vdW-DF-C09 run on 15R-SiC (R3m), biaxially strained by -0.8% in the (11-20) plane finished: volume per atom = 10 Å3/atom; vs experiment: unstrained SiC (P3m1): volume 10.34 Å³/atom (diffraction)
DFT (r2SCAN) run on Mg2SiSe4 (I-42m) finished: volume per atom = 27 Å3/atom
DFT (r2SCAN) run on Al5P3AsSb (R3m), same cell size and shape as Ga5P3AsSb finished: lowest zone-centre optic mode frequency (negative when imaginary) = 50.30 cm⁻¹
hybrid DFT (HSE06) run on La3MoO6 (R-3) (remark: not the ground state) finished: theoretical E_gap = 2.5 eV
hybrid DFT (HSE06) run on CN (Pnnm), +1% biaxial strain in the (010) plane, other dimensions held finished: theoretical lowest direct bandgap = 5.851 eV
DFT (LDA) run on Cd2HgS2Te (P3m1) finished: E_form = -0.4 eV per atom
BEEF-vdW run on RbScO2 (P63/mmc), 4.5 GPa finished: lowest zone-centre optic mode frequency (negative when imaginary) = 72.25 cm⁻¹
HLE17 run on RbNa2TeF (P4/mmm) finished: electron effective mass = 0.32 m₀
optPBE-vdW run on Rb2InLuS4 (P2/m) finished: volume per atom = 26 Å3/atom
WC run on ordered Hf0.75Zr0.25O2 (P-4m2), biaxially strained by -1.5% in the (100) plane finished: theoretical lowest direct bandgap = 4.318 eV
DFT (LDA) run on B2 LiPd, biaxially strained by +2% in the (111) plane finished: mean density of states in a window of roughly ±0.2 eV centred on EF = 0.349 states/eV per atom, mean Fermi speed = 7.724 10⁵ m/s, strain energy Es = 5.086 meV atom⁻¹, mean in-plane normal stress in the tension-positive convention = 3.531 GPa
DFT (r2SCAN) run on Li2Ta2SeS3 (P3m1), +1.5% strain along the [1-100] axis, no transverse cell relaxation finished: strain energy Es = 2.305 meV atom⁻¹, uniaxial tensile stress (negative in compression) = 2.979 GPa
optB88-vdW run on BaSrHf2O6 (R3), at 10 GPa finished: volume per atom = 14 Å3/atom
GW (G0W0@r2SCAN) run on K2La2SSe3 (P3m1) finished: theoretical lowest direct bandgap = 3.984 eV
DFT (r2SCAN) run on NaLa2TaS3O3 (Pc) (remark: doubtful: the cell and its end members may not have kept one structure) finished: excess enthalpy over a mechanical mixture of P21/c NaLa2TaO6 and P21/c NaLa2TaS6 = 36.50 meV atom⁻¹
DFT-PBEsol run on NiCoO2 (R-3m), biaxially strained by +2.4% in the (0001) plane finished: lowest zone-centre optic mode frequency (negative when imaginary) = 190.2 cm⁻¹